MACE-MPA-0 (machine-learned potential) gives Ti2CuAl (space group P4/mmm) a ΔHf of -0.23 eV/atom. vdW-DF-cx predicts that pyrite-type CuS2 (remark: doubtful: it includes the strain energy of another functional's geometry) has a ΔHf of -0.33 eV/atom. SevenNet-0 (machine-learned potential) gives L12 ScAl3 (space group Pm-3m) a ΔHf of -0.46 eV/atom. In the lab, it shows a formation enthalpy of -174 kJ/mol (L12 ordered cubic, 300 K). r²SCAN gives Ti2MoCN2 (space group I4mm) a ΔHf of -1.14 eV/atom. PBE predicts that PdCuSnSb (space group P3m1) has a ΔHf of -0.17 eV/atom. TPSS gives Lu2ZrB6 (space group R-3m) (remark: doubtful: it includes the strain energy of another functional's geometry) a ΔHf of -0.90 eV/atom. SevenNet-l3i5 (machine-learned potential) predicts that RbO3Cl (space group R3m) (remark: doubtful: it relaxed to a cell whose proportions differ from the given one's by over 8%) has a ΔHf of -0.74 eV/atom. Experiment gives it a formation enthalpy of -392.4 kJ/mol, or -0.8134 eV/atom (298 K). PET-OMat-S (machine-learned potential) gives NiCu (space group I41/amd) a ΔHf of 0.03 eV/atom. PBEsol gives antiperovskite Sc3AlC (space group Pm-3m) a ΔHf of -0.62 eV/atom. PET-OMAD-S (machine-learned potential) predicts that AuAg2In (space group P-3m1) has a ΔHf of 0.02 eV/atom. PET-MAD-S 1.6 (machine-learned potential) gives HfNbC2 (space group P4/mmm) a ΔHf of -0.91 eV/atom. r²SCAN predicts that vacancy-ordered double perovskite Rb2PtCl6 has a ΔHf of -1.48 eV/atom. Experimentally, it has a formation enthalpy of -1245.6 kJ/mol, or -1.4344 eV/atom (298 K). PET-OMAD-S (machine-learned potential) gives HgZnS2 (space group P3m1) a ΔHf of -0.47 eV/atom. PW91 gives OsS2 (space group P42/mnm) a ΔHf of -0.20 eV/atom. In the lab, OsS2 (Pa-3) shows a formation enthalpy of -34.9 kcal/mol (298 K). r²SCAN predicts that TiSiC2 (space group R3m) has a ΔHf of -0.21 eV/atom. PBEsol gives TiWC (space group P3m1) a ΔHf of -0.52 eV/atom. RPBE predicts that Ti2MoAl5 (space group P4/mmm) has a ΔHf of -0.32 eV/atom. PBEsol predicts that InBP2 (space group P3m1) has a ΔHf of 0.15 eV/atom. PBEsol gives Na3LiBr4 (space group Pm-3m) a ΔHf of -1.66 eV/atom. PBE predicts that LuRu2Si2 (space group I4/mmm) has a ΔHf of -0.84 eV/atom. r²SCAN gives HfZrTi2N4 (space group P4mm) a ΔHf of -1.89 eV/atom. LDA predicts that SrCd2Ga2 (space group I4/mmm) has a ΔHf of -0.41 eV/atom. r²SCAN gives Hf3MoN4 (space group P-6m2) a ΔHf of -1.38 eV/atom. r²SCAN gives AuInSn (space group P4/nmm) a ΔHf of -0.18 eV/atom. PBEsol gives NiSn2 (space group P-3m1) a ΔHf of -0.10 eV/atom. r²SCAN gives TiRuGe (space group P4/nmm) a ΔHf of -0.59 eV/atom. PBEsol gives NbIn (space group I41/amd) a ΔHf of 0.07 eV/atom. SevenNet-l3i5 (machine-learned potential) gives La2Te2S (space group P-3m1) a ΔHf of -1.67 eV/atom. LDA gives B4PAsSb2 (space group I-42m) (remark: doubtful: it includes the strain energy of another functional's geometry) a ΔHf of 0.15 eV/atom. LDA predicts that Y4BiAs3 (space group Pm-3m) (remark: doubtful: it includes the strain energy of another functional's geometry) has a ΔHf of -1.44 eV/atom. PET-OMat-S (machine-learned potential) gives MgPb3Se4 (space group Pm-3m) a ΔHf of -0.65 eV/atom. LDA gives MoVC2 (space group R-3m) (remark: doubtful: it includes the strain energy of another functional's geometry) a ΔHf of -0.23 eV/atom.